{"compound": "MgCu₃", "space_group": "I4/mmm, no. 139", "method": "HSE06", "cell volume per atom [Å^3/atom]": 14}
{"compound": "TaNbW2C3", "space_group": "R3m", "method": "HSE06", "cell volume per atom [Å^3/atom]": 12}
{"compound": "Hf₂V₂CN₃", "space_group": "P4/mmm, no. 123", "method": "PBEsol", "cell volume per atom [Å^3/atom]": 10}
{"compound": "OsGa", "space_group": "Pm-3m", "method": "PET-OMat-S (machine-learned potential)", "cell volume per atom [Å^3/atom]": 14}
{"compound": "BaZnAg2Ga", "space_group": "I4mm", "method": "r2SCAN+D3(BJ)", "cell volume per atom [Å^3/atom]": 23}
{"compound": "AgCuS", "space_group": "P63/mmc", "method": "HSE06", "cell volume per atom [Å^3/atom]": 17, "expt.": "AgCuS (Pmc21): volume = 17.63 Å³/atom (120 K, diffraction)"}
{"compound": "KNaSe", "space_group": "F4̄3m, no. 216", "method": "PET-OMAD-S (machine-learned potential)", "cell volume per atom [Å^3/atom]": 32, "expt.": "KNaSe (Pnma): volume = 28.00 Å³/atom (diffraction)"}
{"compound": "MgZnSSe", "space_group": "P4̄m2, no. 115", "system": "+3% biaxial strain in the (001) plane", "method": "PET-OMAD-S (machine-learned potential)", "cell volume per atom [Å^3/atom]": 23}
{"compound": "WSTe", "space_group": "P6̄m2, no. 187", "method": "r2SCAN+rVV10", "cell volume per atom [Å^3/atom]": 22}
{"compound": "pyrochlore cadmium pyrotantalate", "method": "MS1", "cell volume per atom [Å^3/atom]": 13, "expt.": "volume = 12.71 Å³/atom (diffraction)"}
{"compound": "D022 VPd₃", "system": "+1% biaxial strain in the (001) plane", "method": "r2SCAN", "cell volume per atom [Å^3/atom]": 15, "expt.": "unstrained VPd3 (I4/mmm): volume = 14.34 Å³/atom (diffraction)"}
{"compound": "NbTiGe", "space_group": "I4/mmm", "method": "r2SCAN", "cell volume per atom [Å^3/atom]": 16}